Simulation summary

When C5H13Cl3N2Zn (P21) is measured, the volume is 11.21 Å³/atom (293 K, diffraction). With rVV10, we obtain for C5H13Cl3N2Zn (P2_1) a cell volume per atom of 10.7 Å³/atom. With r2SCAN meta-GGA, we obtain for AgCo2AlTe4 (I-42m) (remark: not the ground state; doubtful) a cell volume per atom of 26.2 Å³/atom. With r2SCAN meta-GGA, we obtain for Hf3GeO8 (I-42m) a cell volume per atom of 10.8 Å³/atom. With EAM (force field), we obtain for intermetallic W2Mo (Cmcm) (+1.6% isotropic strain within the (001) plane) a cell volume per atom of 16.2 Å³/atom. Calculations on the sodium cadmium indium selenide NaCd2InSe4 (I-42m) with MS0 yield a cell volume per atom of 29.8 Å³/atom. With DFT (PBEsol), we obtain for Al4ZrTiO10 (Amm2) a cell volume per atom of 10.7 Å³/atom. Calculations on the magnesium mercury sulfide MgHg3S4 (R3m) (+0.8% isotropic strain within the (0001) plane) with MACE-MPA-0+D3(BJ) (machine-learned potential) yield a cell volume per atom of 25.4 Å³/atom. Calculations on Ba3SiS4O (R3m) (at 1 GPa) with DFT (PBEsol) yield a cell volume per atom of 26.7 Å³/atom. With PET-OMAD-S (machine-learned potential), we obtain for CdAg2GeTe4 (I-42m) (-3% [100] uniaxial strain) a cell volume per atom of 31.2 Å³/atom. With vdW-DF3-opt1, we obtain for LaRhTl4Si2 (P4/mmm) a cell volume per atom of 23.6 Å³/atom. With rVV10, we obtain for the scandium tantalum sulfide ScTaS4 (P2/m) a cell volume per atom of 21.5 Å³/atom. With DFT (PBEsol), we obtain for the zirconium niobium oxide ZrNbO4 (R-3m) a cell volume per atom of 10.4 Å³/atom. Calculations on Pt4Au2InGa (P4/mmm) with DFT (PBEsol) yield a cell volume per atom of 15.9 Å³/atom. Calculations on intermetallic LaCu2Ga (P6_3/mmc) with DFT (PBEsol) yield a cell volume per atom of 19.0 Å³/atom. With DFT (PBEsol), we obtain for the barium aluminum titanium oxide BaAl2TiO6 (R3) (R3 atomic arrangement with 33% mixed pairs) a cell volume per atom of 13.7 Å³/atom. Calculations on intermetallic VNi5 (Cmmm) (-3% [001] uniaxial strain) with DFT (PBEsol) yield a cell volume per atom of 10.5 Å³/atom. Calculations on CS2 (P4_2/mnm) (under an applied pressure of 1.5 GPa) with rev-vdW-DF2 yield a cell volume per atom of 22.4 Å³/atom. Calculations on intermetallic LuNbCo4 (F-43m) with r2SCAN meta-GGA yield a cell volume per atom of 13.1 Å³/atom. With r2SCAN meta-GGA, we obtain for Zr6PtAl2 (P-62m) a cell volume per atom of 21.0 Å³/atom. With SevenNet-l3i5 (machine-learned potential), we obtain for BaSrCa2Te8 (P422) a cell volume per atom of 34.5 Å³/atom. Calculations on Zn2SbTi3O8 (R-3m) with DFT (PBEsol) yield a cell volume per atom of 11.4 Å³/atom. Calculations on the cadmium gold phosphide CdAuP (P6_3/mmc) with TM yield a cell volume per atom of 19.0 Å³/atom. With r2SCAN meta-GGA, we obtain for Fe2S3N (Cc) a cell volume per atom of 11.9 Å³/atom. Calculations on intermetallic PuGa (P4/mmm) with PET-OMat-S (machine-learned potential) (remark: not the ground state) yield a cell volume per atom of 21.6 Å³/atom. In experiments on NbS (P63/mmc), the volume is 15.42 Å³/atom (diffraction). Calculations on NiAs-type NbS with PET-MAD-S 1.6 (machine-learned potential) yield a cell volume per atom of 15.7 Å³/atom. When unstrained U2RuGa8 (P4/mmm) is measured, the volume is 18.53 Å³/atom (diffraction). With HSE06 hybrid DFT, we obtain for intermetallic U2RuGa8 (P4/mmm) (+1.6% [001] uniaxial strain) (remark: not the ground state; doubtful) a cell volume per atom of 19.0 Å³/atom. Calculations on PuGa2 (P6/mmm) with r2SCAN meta-GGA yield a cell volume per atom of 20.1 Å³/atom. With DFT (PBEsol), we obtain for BiSr5PO2 (Cm) a cell volume per atom of 27.2 Å³/atom. Calculations on CuScOS (R-3m) with SevenNet-0 (machine-learned potential) yield a cell volume per atom of 13.9 Å³/atom. Calculations on the barium strontium calcium sulfide Ba2SrCaS4 (P-1) with PET-OMat-S+D3(BJ) (machine-learned potential) yield a cell volume per atom of 28.7 Å³/atom. With r2SCAN meta-GGA, we obtain for B2PAs (I-42d) (+0.8% uniaxial strain along [001]) a cell volume per atom of 12.7 Å³/atom. With EAM (force field), we obtain for MoCo7 (P-6m2) a cell volume per atom of 11.7 Å³/atom.